First-principles data

r2SCAN predicts that orthorhombic HfO₅W (Pmn2₁, no. 31) (at 8 GPa) has a me* of 0.69 m_e.
PBE gives monoclinic Mo₂ScTa (P2/m, no. 10) a shortest bond length from Ta to its first coordination sphere of 2.754 Å and a first-shell Ta bond distance (max.) of 3.298 Å.
PBE predicts that orthorhombic CuNiRu (Fmm2, no. 42) (on the lattice of CoNiCu) has an electronic density of states near the Fermi level (within about 0.2 eV) of 1.230 states/eV per atom and a mean Fermi velocity ⟨vF⟩ of 2.910 10⁵ m/s.
PBE gives B2 MgY a unit-cell parameter a of 3.801 Å, a mass density of 3.423 g/cm^3 and a mean NN distance of 3.292 Å. Experimentally, it has a = 3.789 Å (diffraction).
GFN1-xTB (tight binding) predicts that GeSi3 (P2/m) (-1.6% biaxial strain in the (100) plane) has a frequency of the lowest Γ-point optical mode (negative values denote imaginary frequencies) of 68.75 cm^-1.
BKS (force field) predicts that high quartz (silicon dioxide) (+1% uniaxial strain along [1-100]) has an atomic volume of 13.9 Å^3/atom. When unstrained SiO2 (P6222) is measured, the volume is 13.23 Å³/atom (diffraction).
PET-OMat-S (machine-learned potential) gives monoclinic Au₂ClI₅Rb₂ (Cm, no. 8) (-3% biaxial strain in the (100) plane) an energy difference ΔE with respect to the unstrained lattice of 6.109 meV per atom and a mean in-plane stress (negative in compression) of -0.837 GPa.
PBEsol predicts that tetragonal O₅Rb₂Zr₂ (P4/mmm, no. 123) has a heat of formation of -2.78 eV atom⁻¹.
optB88-vdW predicts that hexagonal ordered Sn₀.₅Si₀.₅O₂ (P6̄m2, no. 187) has a theoretical direct gap Eg,dir of 2.810 eV.
LDA gives Ge3Sb2Se3Te3 (C2/m) (+2.4% biaxial strain in the (001) plane) an atomic volume of 26.9 Å^3/atom.
WC gives Co3Pd (C2/m) a net magnetization of 1.36 Bohr magnetons per atom.
MACE-MPA-0 (machine-learned potential) predicts that tetragonal AgAlCoTi (P4mm, no. 99) has a VRH shear modulus G of 53.28 GPa, a modulus of elasticity (Hill average) of 139.8 GPa, an elastic modulus C11 of 173.9 GPa, an elastic modulus C12 of 87.55 GPa, an elastic modulus C13 of 102.4 GPa and an elastic modulus C33 of 181.8 GPa.